Computed values

Compound, Space group, System, Functional, Atomic volume [Å^3/atom], lab value
B2CNaO5, P1, -, r2SCAN meta-GGA, 14.3, -
CrRh6ZnC, F-43m, -, DFT (PBE), 13.3, -
Cr2CuSe4, C2/m, -, r2SCAN+rVV10, 18.8, "Cr2CuSe4 (Fd-3m): volume 19.72 Å³/atom (293 K, diffraction)"
MoO3 (molybdenum trioxide), Pm-3m, non-spin-polarized, r2SCAN+rVV10, 13.6, MoO3 (Pnma): volume 12.69 Å³/atom (diffraction)
Pd8Pt4Te5, I4/m, -, r2SCAN meta-GGA, 18.1, -
ZrMo2O8 (zirconium molybdate), C2/m, -, r2SCAN+rVV10, 14.3, ZrMo2O8 (C2/c): volume 13.00 Å³/atom (diffraction)
LuPt2Th, Pmn21, -, r2SCAN meta-GGA, 22.6, -
Bi2BrErO4, P4/mmm, -, r2SCAN+rVV10, 16.9, volume 17.02 Å³/atom (diffraction)
Li2NiO4Tc, P2/m, -, r2SCAN+U, 9.2, -
Cs3LuCl6, I4/m, -, r2SCAN+rVV10, 36.5, -
Fe13Pr6Sb, I4/mcm, -, r2SCAN meta-GGA, 19.7, -
AlO2Pt, R-3m, -, DFT (PBE), 10.7, -